Computed values

Within PBEsol+D3, CN in Pnnm, no. 58 ((010)-plane biaxial strain: +2.4%, cell clamped out of plane) (remark: doubtful: the cell may not be fully relaxed) is found to have a calculated smallest direct gap of 3.915 eV. Within HISS, In₂GeTe in I4̄2d, no. 122 (-0.8% biaxial strain parallel to (001)) is found to have a calculated band gap of 0.81 eV. CaZn₄Si₃ in P4/mmm, no. 123 was studied in r²SCAN, where its volume equals 17.4 Å³/atom. Within SCAN+rVV10, KRbLiVTe4 in I-4 is found to have a formation energy of -0.73 eV/atom. Within r²SCAN, Nb2NiSi2 in P4/mbm is found to have a density of 6.975 g/cm³, a mean distance to the nearest neighbour of 2.426 Å, a lattice constant a of 6.183 Å, a lattice constant c of 3.745 Å and a mean distance from the Nb site to its 15 nearest neighbours of 2.902 Å. ZrCu₂Ge₂ in Fmmm, no. 69 was studied in GGA-PBEsol (remark: doubtful: it relaxed to a cell whose proportions differ from the given one's by over 8%), where its volume equals 15.1 Å³/atom. TaWNbRu in F4̄3m, no. 216 was studied in r²SCAN, where its formation energy equals -0.11 eV/atom. Within GGA-PBEsol, HfSc2B6 in P6/mmm is found to have an elastic constant C33 of 416.2 GPa, an elastic constant C44 of 228.4 GPa, a Poisson's ratio (Hill average) of 0.120, a longitudinal speed of sound in a polycrystal of 9.093 km/s, a transverse speed of sound in a polycrystal of 5.974 km/s and an elastic Debye temperature of 911.1 K. Within AM05, Sr4Zn in I4/mmm is found to have a density of states within about 0.2 eV of the Fermi level of 0.744 states/eV per atom. Within PET-OMAD-S (machine-learned potential), Mo6SnPt in Pm-3 is found to have a shear modulus (Hill average) of 116.2 GPa, a Young's modulus (Hill average) of 301.3 GPa, a highest zone-centre vibration of the computed cell of 255.8 cm⁻¹, an energy of mixing from Mo3Sn and Mo3Pt in the Pm-3n structure of -18.26 meV/atom, a Poisson's ratio (Hill average) of 0.297 and a longitudinal speed of sound in a polycrystal of 5.841 km/s. Within PBEsol+SOC, Sc₂IrCu in Fm3̄m, no. 225 is found to have a density of states within about 0.2 eV of the Fermi level of 0.580 states/eV per atom. Within SevenNet-l3i5 (machine-learned potential), LaPdZnGe₂ in I4̄m2, no. 119 (remark: without LO-TO splitting) is found to have a highest zone-center phonon of 217 cm-1. C49-titanium disilicide was studied in r²SCAN+SOC, where its volume equals 14.2 Å³/atom. In experiments on TiSi2 (Fddd), the volume is 14.14 Å³/atom (diffraction). In₄Al₂PAs₅ in P3m1, no. 156 was studied in GGA-PBEsol, where its elastic constant C13 equals 33.30 GPa, its elastic constant C33 equals 126.4 GPa, its elastic constant C44 equals 24.49 GPa, its Poisson's ratio (Hill average) equals 0.291, its Vickers hardness (empirical estimate) equals 4.558 GPa and its longitudinal speed of sound in a polycrystal equals 4.565 km/s. Within HSE, Pb₂CdSnTe₄ in R3m, no. 160 (remark: doubtful: it includes the strain energy of another functional's geometry) is found to have a formation energy of -0.39 eV/atom. LaAu₂AgAl₂ in P3̄m1, no. 164 was studied in r²SCAN, where its volume equals 20.5 Å³/atom.